[DFT (LDA)] Rh2O3(II)-type indium oxide, ε_biax = +1.5% in the (001) plane: calculated bandgap energy = 0.76 eV [experimental value: unstrained In2O3 (Ia-3): optical gap 3.7 eV (roughly, the onset of strong absorption, above a weak onset, at an unstated temperature)]
[DFT-PBE] HfWO4 (Pc), +1.6% biaxial strain in the (010) plane, other dimensions held: calculated bandgap energy = 0.00 eV
[DFT-PBE] bismuth nickelate (R3c, No. 161), (11-20) biaxial strain, ε_∥ = +4.5%, ε_⊥ = 0: calculated bandgap energy = 0.00 eV [experimental value: unstrained BiNiO3 (triclinic distorted perovskite, P-1): band gap 1.1 eV (powder, soft X-ray emission and absorption)]
[DFT (LDA)] Hg5ZnS5Se (P2), on the lattice of Cd5ZnS5Se: calculated bandgap energy = 0.00 eV
[DFT-PBEsol] HfSnSi2O8 (Pmmm, No. 47): calculated bandgap energy = 1.96 eV
[DFT (LDA)] HfZrS3Se (P3m1, No. 156), ε_biax = +3.6% in the (0001) plane: calculated bandgap energy = 0.65 eV
[DFT-PBEsol] HZO (P-4m2, No. 115), ε_biax = +2.4% in the (001) plane: calculated bandgap energy = 3.71 eV
[r2SCAN+D3(BJ)] InSbSe3 (C2/m, No. 12): calculated bandgap energy = 0.00 eV [experimental value: InSbSe3 (α, orthorhombic): band gap 1.1 eV]
[GW (G₀W₀@PBEsol)] ZrRuN2 (R-3m), +3% uniaxial strain along [11-20], other dimensions held: calculated bandgap energy = 0.82 eV
[HSE06@PBE] GaAl2As2P (Cm, No. 8): calculated bandgap energy = 2.12 eV
[DFT-r2SCAN] In4O4SeS (P-6m2, No. 187), ε_biax = -1% in the (0001) plane: calculated bandgap energy = 0.00 eV
[DFT-HSE06] Sc2O2Se (I4/mmm): calculated bandgap energy = 1.91 eV
[HSE06@PBE] Zn2PI (P3m1, No. 156): calculated bandgap energy = 1.73 eV
[DFT-r2SCAN] spinel LiTi2O4 (Fd-3m), +1.5% biaxial strain in the (001) plane: calculated bandgap energy = 0.00 eV
[HSE06@PBE] hexagonal lanthanum oxysulfide, (10-10) biaxial strain, ε_∥ = +2.4%, ε_⊥ = 0: calculated bandgap energy = 4.31 eV
[PBE0@PBE] Ba2LaSbO6 (R-3), +2% biaxial strain in the (0001) plane: calculated bandgap energy = 6.07 eV
[WC] W3Se5S, freestanding sheet: calculated bandgap energy = 1.67 eV
[PBE+D3(BJ)] Ag5CuSn2 (Pmm2): calculated bandgap energy = 0.00 eV
[HSE06@PBE] potassium hexafluoroarsenate (R-3, No. 148): calculated bandgap energy = 7.65 eV
[TPSS] Hf2ZrCN2 (P-3m1, No. 164): calculated bandgap energy = 0.00 eV
[DFT-PBEsol] Au2Ag7Sn3 (Amm2, No. 38), shear strain of +3.6% between the [010] and [100] directions: calculated bandgap energy = 0.00 eV
[DFT-PBEsol] Ga2AlAsSb2 (P3m1), +1% biaxial strain in the (0001) plane: calculated bandgap energy = 0.00 eV
[DFT-HSE06] niobium monotelluride (P63/mmc, No. 194): calculated bandgap energy = 0.00 eV
[HSE06@PBE] In3AlGaP5 (Cm): calculated bandgap energy = 1.98 eV